Simulation summary

When Au2SnBi [P-6m2] is calculated with r2SCAN meta-GGA, the formation enthalpy is -0.06 eV/atom.

We ran DD-r²SCANH with spin-orbit coupling on LiCu3TiS4 [P-43m] and found that its theoretical energy gap is 2.74 eV. As measured, it has a band gap of 2.23 eV (powder, diffuse reflectance).

We ran GGA-PBEsol on Ba4Cu3ReO12 [R-3m] and found that its ρ is 7.10 g/cm^3.

When K2PdP2 [Cmcm] is calculated with r2SCAN meta-GGA, the mean atomic volume is 24.6 Å^3/atom. Measurements on K2PdP2 (Cmcm) find a volume of 26.05 Å³/atom (diffraction).